First-principles data

trigonal ordered Cd0.5Zn0.5S0.5Se0.5 (space group P3m1) was studied in HSE06@PBE, where its theoretical E_gap equals 1.44 eV. When Cd0.5Zn0.5S0.5Se0.5 (wurtzite, P63mc) is measured, the band gap is 2.43 eV (film, 300 K, optical transmission).
The (11-20) surface of Al2AsSb (space group R3m) (6.3 Å film) was studied in HSE06@PBE, where its theoretical E_gap equals 0.66 eV.
Within optB88-vdW, a two-dimensional structure of orthorhombic ordered GeS0.25Se0.75 (space group Pmc21) (1L) is found to have a theoretical E_gap of 1.34 eV. Experimentally, GeS0.25Se0.75 (alloy, Pnma) has a band gap of 1.27 eV (nanostructure, diffuse reflectance).
A two-dimensional structure of monoclinic ordered BiSbTe2.5Se0.5 (space group Cm) (1L) was studied in DFT (LDA), where its theoretical E_gap equals 0.75 eV.
Within DFT-PBE, the (111) surface of diamond cubic Si (space group Fd-3m) (18.8 Å film, hydrogen-capped) is found to have a theoretical E_gap of 0.83 eV. In the lab, bulk Si (diamond, Fd-3m) shows a band gap of 1.11 eV (298 K).
The (11-20) facet of hexagonal AuCd (space group P-6m2) (6.1 Å slab) was studied in DFT-PBEsol, where its theoretical E_gap equals 0.00 eV.
Within DFT-r2SCAN, tetragonal zircon BiVO4 is found to have a theoretical E_gap of 2.75 eV.
Within RPBE, the (100) facet of monoclinic WMo2Ni2 (space group C2/m) (15.9 Å slab) is found to have a theoretical E_gap of 0.00 eV.
tetragonal Al3Sb2P (space group I-4m2) was studied in RPBE, where its theoretical E_gap equals 0.90 eV.
Within DFT-PBEsol, the (100) surface of TiPdSi2 (space group Pmn21) (7.8 Å film) is found to have a theoretical E_gap of 0.00 eV.
triclinic ordered Al0.5In0.5Se (space group P1) was studied in GW (G0W0@PBEsol), where its theoretical E_gap equals 2.24 eV.
Within DFT-PBEsol, the (11-20) surface of HfZr3N4 (space group P-6m2) (6.3 Å film) is found to have a theoretical E_gap of 0.00 eV.
Within DFT-PBEsol, the (001) facet of orthorhombic NbPS (space group Immm) (6.0 Å slab) is found to have a theoretical E_gap of 0.00 eV. Measurements on bulk NbPS (Immm) find a band gap of 0 eV (a metal, no gap).
Within r2SCAN+D3(BJ), tetragonal ordered LiZn0.5Cd0.5P (space group P-4m2) is found to have a theoretical E_gap of 1.39 eV.
A two-dimensional structure of orthorhombic BN (space group Fmm2) (5-layer-thick film) was studied in non-SCC DFTB+LJ (tight binding), where its theoretical E_gap equals 3.93 eV. Experiment gives BN (hexagonal, P63/mmc) a band gap of 5.9 eV (monolayer, 298 K, approximate value).
MgHgZnTe3 (space group Imm2) was studied in HSE06@PBE, where its theoretical E_gap equals 1.51 eV.
Within DFT-HSE06, GeSb2SeTe3 (space group R3m) is found to have a theoretical E_gap of 0.61 eV.
Within revPBE, a two-dimensional structure of Hf3Se2S4 is found to have a theoretical E_gap of 1.03 eV.
Within DFT-PBE, the (110) facet of cubic HgLi3 (space group Fm-3m) (9.2 Å slab) is found to have a theoretical E_gap of 0.00 eV.
Within PBEsol+D3(BJ), β-Si3N4 (space group P63/m) is found to have a theoretical E_gap of 4.14 eV. In experiments on Si3N4 (amorphous), the band gap is 5.0 eV (298 K).
Within DFT-HSE06, a sheet of Mo2S3Se is found to have a theoretical E_gap of 2.07 eV.
The (10-10) surface of delafossite CuRhO2 (space group R-3m) (4.5 Å film) was studied in DFT-PBE, where its theoretical E_gap equals 0.00 eV. In the lab, CuRhO2 (R-3m) shows an optical gap of 1.9 eV (roughly, at an unstated temperature, by diffuse reflectance, on a powder).
monoclinic Mg2GeO2Se2 (space group Cm) was studied in DFT (LDA), where its theoretical E_gap equals 0.26 eV.
The (110) surface of zinc-blende SnC (space group F-43m) (5.4 Å film, hydrogen-capped) was studied in HSE06@PBE, where its theoretical E_gap equals 3.06 eV.